When Sc substituting for V in CaV2O5 (space group Pmmn) (1 in 8) is calculated with BEEF-vdW (remark: doubtful: the moment doesn't fit the electron count, so bands are partly filled on this k-mesh), the net spin moment of the cell is 0.647 μB and the largest spin moment on one atom is 0.914 μB.

We ran HSEsol on a (001)-oriented surface of Ta (space group Im-3m) (slab thickness = 14.8 Å) and found that its work function is 3.80 eV. In experiments on it, the work function is 4.15 eV (single crystal, (001) face).

When a neutral In vacancy (next to 1 As and 3 P) in In2Al5P3As4 (space group P1) (42-atom cell) is calculated with HSEsol (remark: doubtful: a hybrid seldom loses a moment, so this one has probably kept a false state from its start), the calculated widest gap near the Fermi level is 0.733 eV, the calculated gap between filled and empty levels is 0.000 eV, the net spin moment of the cell is 0.000 μB and the largest spin moment on one atom is 0.371 μB.

We ran HSE06 on a neutral Ge vacancy (site 2 of 2) in PdCo7Si2Ge2 (space group Pm) (24-atom cell) (remark: doubtful: the cells may be in different spin or electronic states, so their differences needn't come from the stated change) and found that its density of states within about 0.4 eV of the Fermi level is 0.215 states/eV per atom, its spin polarisation near the Fermi level is 5.61 %, its net spin moment of the cell is 20.46 μB and its largest spin moment on one atom is 1.926 μB.

When CsRbLiCdF6 (space group F-43m) is calculated with PBEsol, the elastic Debye temperature is 249.5 K.

When HfSn2GeO8 (space group Immm) is calculated with SevenNet-0 (machine-learned potential), the lowest optical phonon at the zone centre (negative if imaginary) is 93.35 cm⁻¹.

When TaNb2C3 (space group P4/nmm) is calculated with r²SCAN, the lattice constant a is 3.164 Å, the lattice constant c is 13.44 Å, the density is 9.945 g/cm³, the mean distance to the nearest neighbour is 2.217 Å and the shortest distance between two atoms is 2.188 Å.

We ran HSE06 on a (0001)-oriented surface of RhCu3Ga3 (space group P6_3/m) (slab thickness = 10.3 Å) and found that its work function is 4.65 eV.

We ran r2SCAN+SOC on the (11-20) surface of Hf3ZrC2N2 (space group R3m) (6.5 Å film) (remark: doubtful: it includes the strain energy of another functional's geometry) and found that its surface energy is 3.34 J/m².

We ran HSEsol on a (100)-oriented surface of Y2S2Se (space group Immm) (slab thickness = 12.0 Å) (remark: doubtful: it includes the strain energy of another functional's geometry) and found that its surface energy is 1.05 J/m².

When ScPtPdIn (space group F-43m) is calculated with MACE-MPA-0 (machine-learned potential) (remark: without LO-TO splitting), the highest zone-center phonon frequency is 186 cm⁻¹.

When an aluminum dopant on a zinc site (Al_{Zn}) (site 2 of 3) in CdZn3S2Se2 (space group Pm) (1 out of 12) is calculated with HSE06, the calculated widest gap near the Fermi level is 2.315 eV and the calculated gap between filled and empty levels is 0.000 eV.

We ran HSE06 on a phosphorus dopant on an oxygen site (P_{O}) (3-fold site) in Mg3V2O8 (space group R-3m) (1 out of 32) and found that its lattice constant a is 6.059 Å, its lattice constant c is 13.77 Å, its mean distance from the doped site to its nearest neighbour is 2.138 Å and its change in volume per atom is 2.454 %.

When beta-GaSe (space group P63/mmc) is calculated with rVV10, the calculated widest gap near the Fermi level is 0.408 eV and the calculated gap between filled and empty levels is 0.408 eV. Measurements on it find a band gap of 2.0 eV.

We ran LDA on KNbO3 (space group P4mm) and found that its calculated band gap is 1.53 eV.

When a neutral palladium vacancy (V_{Pd}) in PdNi2Ge2Si (space group P4mm) (simulation box of 24 atoms) is calculated with PBEsol, the density of states within about 0.4 eV of the Fermi level is 0.479 states/eV per atom.